formula; space group; system; method; remark; result; experiment
AlGaIn₂Sc₈; Imm2; -; SG4; -; theoretical electronic band gap 0.00 eV; -
Nb₂Ni₆Ta₅(101̄1) surface; R3̄m; 8.3-Å-thick slab; hybrid DFT (HSE06); -; theoretical electronic band gap 0.00 eV; -
scandium dioxide (ScO₂); C2/m; Sc-site Zr, on 1 of 8 sublattice sites; DFT (PBEsol); -; substitution energy 0.83 eV; -
Co₂ScTi(110) surface; Fm3̄m; 6.4-Å-thick slab; DFT (PBEsol); -; surface energy σ 1.94 J m-2; -
Rh₂Sn₄Zn; R3̄m; Zn-site Ga, on 1 of 4 sublattice sites; r2SCAN+SOC; -; substitution energy -0.19 eV; -
Pd₃S₈V₂; -; 2D sheet; HISS; -; CBM depth below vacuum 4.85 eV; -
LiMgPtSb; F-43m; -; hybrid DFT (HSE06); -; density of states within about 0.4 eV of the Fermi energy 0.100 states/eV per atom; -
Al₃BaCu₂; Cmcm; neutral vacant Ba site, 24-atom supercell; DFT (r2SCAN); -; density of states within about 0.4 eV of the Fermi energy 0.317 states/eV per atom; -
NbPt₃; Pmmn; -; optB88-vdW; -; density of states within about 0.4 eV of the Fermi energy 0.601 states/eV per atom; -
In₂N₇Sc₃Y₂; R3m; Sc-site Hf (site 3 of 3), on 1 of 9 sublattice sites; DFT (PBEsol); doubtful: it relaxed to a cell whose proportions differ from the given one's by over 8%; substitution energy -0.17 eV; -
Cd₂Te₃Zn(100) surface; C2; 20.2-Å-thick slab; GAM; -; valence band maximum below the vacuum level 5.16 eV; -
Cu₂Si₄TiZr; P4mm; neutral interstitial Si, 32 atoms per supercell, pure elements as reference; DFT (r2SCAN); -; defect formation enthalpy ΔHf 1.01 eV; -
CrLa₂O₆(001) surface; C2/c; 16.0-Å-thick slab; HISS+SOC; -; theoretical minimum direct band gap 3.808 eV; bulk CrLa2O6 (C2/c): band gap = 2.39 eV (powder, diffuse reflectance absorption edge)
Br₂HgO₂Sr₂; C2/m; Hg-site In, on 1 of 4 sublattice sites; DFT (LDA); doubtful: it includes the strain energy of another functional's geometry; substitution energy 0.42 eV; -
CaIrNiP2; I-4m2; (100) surface, 7.9 Å film; hybrid DFT (HSE06); -; WF 3.97 eV; -
2Ha-tantalum diselenide; -; Ta-site Zr, on 1 of 8 sublattice sites; TM; -; density of states within about 0.4 eV of the Fermi energy 0.619 states/eV per atom; -
Fr2KYBr6; Fm-3m; (110) surface, 16.5 Å film; DFT (PBEsol); -; CBM depth below vacuum 2.20 eV; -
Zr8AlIn3; Imm2; -; MACE-MPA-0 (machine-learned potential); -; volume per atom 21.9 A^3/atom; -
Cu₄Y₃Zn₂(010) surface; C2/m; 8.5-Å-thick slab; HSEsol; -; theoretical electronic band gap 0.00 eV; -
FeLa₂MgS₆; R3̄; -; PBEsol+DMFT; -; "largest long-lived d-shell local moment in the paramagnetic state 1.673 Bohr magnetons; largest equal-time local magnetic moment of any d shell 2.125 Bohr magnetons"; -
Ga₃Ge₂O₁₄Sr₃Ta; P321; -; hybrid DFT (HSE06); -; "theoretical largest spacing between adjacent energy levels near the Fermi level 5.376 eV; theoretical energy gap between occupied and unoccupied states 5.376 eV"; -
MnFe2Co8Ni; Cmm2; (010) surface, 5.2 Å film; DFT (PBEsol); -; surface energy σ 3.07 J m-2; -
CaIn₆Sc; P4/mmm; neutral interstitial Ca, 32-atom supercell; DFT (PBEsol); -; density of states within about 0.4 eV of the Fermi energy 0.487 states/eV per atom; -
Ga3NPAs; Cm; -; r2SCAN+D3(BJ); -; density of states within about 0.4 eV of the Fermi energy 0.021 states/eV per atom; -